Simulation summary

In the lab, unstrained TiSrO3 (perovskite, I4/mcm) shows a band gap of 3.26 eV (single crystal, 3 K, optical absorption). tetragonal TiSrO3 (+2% uniaxial strain along [100], other dimensions held) was studied in HSE06 hybrid DFT, where its calculated minimum direct band gap equals 3.243 eV.